First-principles data

| crystal | symmetry | case | functional | remark | electron affinity χ [eV] | experiment |
|---|---|---|---|---|---|---|
| YSc2InN4 | I-4m2 | (100) face, 4.6 Å thick | DFT-PBEsol | - | 2.64 | - |
| tellurium-I | - | (0001) face, 11.9 Å thick | DFT (LDA) | - | 5.12 | Te (P3121): electron affinity = 4.44 eV (298 K) |
| WSTe | - | neutral V_S center in a sheet, supercell of 36 atoms | HSE06@PBE | doubtful | 3.04 | - |
| ScCu3In2O6 | C2/m | (010) face, 9.8 Å thick | r2SCAN+D3(BJ)-ATM | - | 3.48 | - |
| InN (indium(III) nitride) | - | (110) slab, t ≈ 11 Å, outermost In atoms replaced with Al | DFT-PBE | - | 4.89 | - |
| ordered Hg0.5Zn0.5S | R3m | (11-20) face, 8.1 Å thick | HSE06@PBE | - | 4.34 | - |
| ilmenite-type zinc metastannate | - | (0001) face, 4.8 Å thick | WC | - | 4.08 | - |
| InGaBAs3 | P3m1 | (11-20) face, 5.9 Å thick | DFT (LDA) | - | 4.79 | - |
| 2H-Si0.5Ge0.5 | - | (11-20) face, 5.9 Å layer with hydrogen surface passivation | DFT-PBE | - | 2.93 | - |
| InAlSb2 | R3m | (11-20) surface, 6.7 Å film | DFT (LDA) | - | 4.93 | - |
| ordered In0.5Ga0.5S | P63mc | free-standing 2D crystal, N = 2 layers | DFT (LDA) | doubtful | 5.28 | - |
| ordered Sn0.5Ge0.5O2 | P-421m | (100) face, 4.6 Å thick | DFT (r2SCAN) | - | 5.76 | - |
| SnPt3S8 | P-3m1 | sheet, 1 layer | PBE+D3(BJ) | - | 4.83 | - |
| TiSiC2 | R3m | (11-20) face, 4.8 Å thick | hybrid DFT (HSE06) | - | 3.71 | - |
| ScTaO4 (scandium tantalate) | I-4m2 | (100) face, 7.8 Å thick | DFT-PBEsol | - | 3.66 | - |
| Ga3PAsSb | P3m1 | (11-20) face, 8.1 Å thick | DFT-PBE | - | 3.83 | - |
| Hf2SnS3Se3 | - | Te_Se center (site 3 of 3) in a sheet, site fraction 1/9 | HSE06@PBE | - | 5.20 | - |
| RuCoNiCu | I-4m2 | (100) face, 3.6 Å thick | DFT-PBEsol | - | 4.80 | - |
| t-zirconium oxide | - | (100) face, 7.2 Å thick | DFT-PBE | - | 2.56 | ZrO2 (phase not stated): electron affinity = 2.4 eV |
| scheelite-type lead(II) tungstate | I41/a | (001) face, 5.8 Å thick | HSE06@PBE | doubtful: the step to a band edge, which was taken from another method's bands, may not hold here | 2.81 | - |
| baddeleyite-type hafnium dioxide | - | (010) face, 7.8 Å thick | RPBE | - | 1.87 | HfO2 (phase not stated): electron affinity = 2.5 eV |
| strontium dicarbide-I | - | (110) face, 8.7 Å thick | DFT (r2SCAN) | - | 2.69 | - |
| WSSe | R3m | sheet, 2 layers | rSCAN | doubtful | 4.70 | - |
| ferroelectric sodium nitrite | - | (100) face, 7.1 Å thick | DFT-PBEsol | - | 3.13 | - |
| ordered AlTe0.5Se0.125S0.375 | - | free-standing 2D crystal | DFT-PBEsol | doubtful | 3.90 | - |
| PbSn4Se5 | I4/mmm | (110) face, 12.0 Å thick | DFT-PBEsol | - | 3.70 | - |
| ordered Bi2Te1.5Se1.5 | - | free-standing 2D crystal | DFT (r2SCAN) | - | 4.72 | - |
| Cu2SO4 | Fddd | sheet, 1 layer | r2SCAN+D4 | - | 3.01 | - |
| AuInTe2 | P3m1 | (11-20) face, 9.1 Å thick | PBE+D3(BJ) | - | 4.16 | - |
| ordered GaP0.5As0.5 | P3m1 | (11-20) face, 7.8 Å thick | PBEsol+D3(BJ) | - | 3.77 | - |
| α-quartz silicon dioxide | - | (0001) face, 7.3 Å thick | PW91 | - | 4.90 | SiO2 (amorphous): electron affinity = 0.9 eV (298 K) |
| β-indium monoselenide | P63/mmc | free-standing 2D crystal, 1L | HSE06@PBE | - | 4.13 | InSe (layered, R3m): electron affinity = 4.45 eV (few layers) |